First-principles data

| Compound | Space group | Theory | Remark | Result | lab value |
|---|---|---|---|---|---|
| palladium ditelluride (PdTe2) | C2/m | r2SCAN+rVV10 | - | modulus of rigidity 24.4 GPa; Young's modulus (Y) 65.8 GPa; Poisson coefficient 0.35; mass per unit volume 7.96 g/cm^3; bulk modulus (K) 70.2 GPa; universal anisotropy 0.44 | PdTe2 (CdI2 type, P-3m1): density 8.29 g/cm³ (polycrystal); PdTe2 (trigonal layered CdI2-type, P-3m1): bulk modulus 62.9 GPa (powder, 300 K, high-pressure XRD) |
| Na3OsO5 | P3121 | r2SCAN | - | electron effective mass m* 27.00 mₑ | - |
| MgFeTi4O10 | Amm2 | r2SCAN+U | - | electron effective mass along the b axis 1.3 mₑ; me* along a 3.9 mₑ | - |
| NH4AgCl3 | P-4m2 | r2SCAN | - | V/N 14.5 Å³/atom | - |
| LaNiRhZn | R3m | r2SCAN | - | modulus of rigidity 30.3 GPa; Young's modulus (Y) 79.9 GPa; Poisson coefficient 0.32; mass per unit volume 7.91 g/cm^3; bulk modulus (K) 72.7 GPa; universal anisotropy 1.5 | - |
| Au2Bi3 | C2/c | r2SCAN+rVV10 | - | small-sphere absorption in water over the 400–700 nm range 13 μm²/μm³; small-sphere absorption in water over the 700–1350 nm range 2.3 μm²/μm³ | - |
| Ca3Ce2TiP6 | C2/m | r2SCAN shifted to the HSE06 gap | - | nb(589 nm) 3.68; index of refraction at 10° to the a-axis for a wavelength of 589 nm 3.69; principal refractive index at 589 nm (axis inclined 30° to c) 3.21 | - |
| Mg2Au3Sn | P4/mmm | r2SCAN | metallic, and in good metals electrons carry most of the heat | Pugh ratio (K/G) 4.52; vl 3.23 km s⁻¹; vt 1.33 km s⁻¹; average elastic wave velocity vm 1.51 km s⁻¹; ΘD 169 K; amorphous limit of the lattice thermal conductivity 0.46 W/(m·K) | - |
| CsCu2Sc3Te6 | C2/m | r2SCAN+rVV10 | - | effective mass of holes in the b direction 0.13 mₑ; hole mass 3° off [10−1] 0.40 mₑ; effective hole mass along a direction tilted 27° from the normal to the a–b plane 1.2 mₑ | - |
| Ti8WBi2 | C2/m | r2SCAN | - | calculated band gap in the presence of spin-orbit coupling 0.00 eV | - |
| BaLaAgS3 | Pnma | r2SCAN+rVV10 shifted to the HSE06 gap | - | calculated onset–gap separation (E_onset − E_gap) 0.20 eV; direct-transition absorption onset at α = 10 × 10⁴ cm⁻¹ 3.42 eV; coefficient of direct absorption for 589 nm light 0.00 per μm; theoretical maximum power conversion efficiency of a 0.5 μm thick solar cell from direct absorption 9.7 % | - |
| Zr3Pd4Bi4 | Pm | r2SCAN | - | avg. Bader vol. (Zr) 15.9 Å^3; avg. Bader vol. (Pd) 21.2 Å^3; avg. Bader vol. (Bi) 29.3 Å^3 | - |
| CsTmS2 | P63/mmc | r2SCAN+rVV10 | - | electron effective mass m* 0.47 mₑ | - |
| V6O11 | P-1 | r2SCAN+U shifted to the HSE06 gap | - | calculated onset–gap separation (E_onset − E_gap) 0.07 eV; direct-transition absorption onset at α = 10 × 10⁴ cm⁻¹ 1.70 eV; coefficient of direct absorption for 589 nm light 27 per μm; theoretical maximum power conversion efficiency of a 0.5 μm thick solar cell from direct absorption 29.5 % | - |
| Ag2AuZn2 | Immm | r2SCAN | - | lightness in the CIE L*a*b* color space 88; a* (CIELAB colour) 0.00; CIELAB b* (+ yellow, − blue) 2; chroma in the CIE L*a*b* colour space 2 | - |
| VPd4Pt3 | Pmmn | r2SCAN | - | mean net atomic charge of V from Bader analysis 1.42 e; mean net atomic charge of Pd from Bader analysis -0.07 e; mean net atomic charge of Pt from Bader analysis -0.38 e | - |
| Ba2MnPtO6 | P-3m1 | r2SCAN+U | - | occupation n_2p per O atom 5.0; mean energy of the filled oxygen 2p states measured from the valence band edge -2.81 eV | - |
| Sc4MgRh3 | P4/mmm | r2SCAN | - | Sc–Rh nearest-neighbor distance 2.79 Å; Sc–Mg nearest-neighbor distance 2.90 Å | - |
| Sr4Bi2O | I4/mmm | GW (G0W0@r2SCAN) | - | calculated E_gap 1.89 eV | - |
| MnH2Br4 | P-1 | r2SCAN+U+rVV10 | - | occupation n_3d per Mn atom 5.2; mean energy of the filled manganese 3d states measured from the valence band edge -3.45 eV; occupation n_1s per H atom 0.5; mean energy of the filled hydrogen 1s states measured from the valence band edge -5.83 eV; occupation n_4p per Br atom 5.4; mean energy of the filled bromine 4p states measured from the valence band edge -2.38 eV | - |
| ScNiZn5 | P4/mmm | r2SCAN | - | ρ × λ (worst axis) 12.2 ×10⁻¹⁶ Ω m² | - |
| Ni14GaSi | P4/mmm | r2SCAN | - | total magnetic moment per atom 0.50 Bohr magnetons per atom | - |
| La3Ag2In7 | R-3m | r2SCAN | - | small-sphere absorption in water over the 400–700 nm range 12 μm²/μm³; small-sphere absorption in water over the 700–1350 nm range 3.7 μm²/μm³ | - |
| CaP7 | P21/c | r2SCAN | - | energy separation between the two highest valence bands 0.00 eV | - |
| Ti3Cu2Au | P4mm | r2SCAN | - | occupation n_3d per Ti atom 2.9; occupied Ti 3d band centre relative to EF -1.47 eV; occupation n_3d per Cu atom 9.7; occupied Cu 3d band centre relative to EF -3.30 eV; occupation n_5d per Au atom 9.6; occupied Au 5d band centre relative to EF -5.51 eV | - |
| chromium antimony triselenide (CrSbSe3) | Pnma | r2SCAN+rVV10 | - | electron effective mass m* 1.20 mₑ | - |
| Mg3Ru2PtSn3 | P-62m | r2SCAN | - | interband ε2 at 3 eV 13; interband ε2 at 5 eV 11 | - |
| (H3O)Sc(H5O2)F5·2H2O | Pc | r2SCAN+SOC | - | valence-band spin-splitting energy 0.00 meV; conduction band spin-splitting energy 0.00 meV | - |
| KBiGeS3 | P21/m | r2SCAN+rVV10 | - | energy separation between the two highest valence bands 0.57 eV | - |
| Zr2CuAs4 | P-4m2 | r2SCAN | - | ρ × λ (worst axis) 112 ×10⁻¹⁶ Ω m² | - |
| BiTiS2 | P3m1 | r2SCAN+rVV10 | - | unscreened free-carrier plasma energy ħω_p 4.79 eV; lowest of the three principal unscreened plasma energies 3.92 eV; lowest plasmon energy ħω_pl 7.89 eV; −ε′/ε″ (633 nm) 0.17; solar absorptance at zero transmittance 44 %; fraction of daylight transmitted by a 10-nm-thick film 39 % | - |
| MoO(PO4) | Pnma | r2SCAN+U | - | total magnetic moment per atom 0.00 Bohr magnetons per atom | - |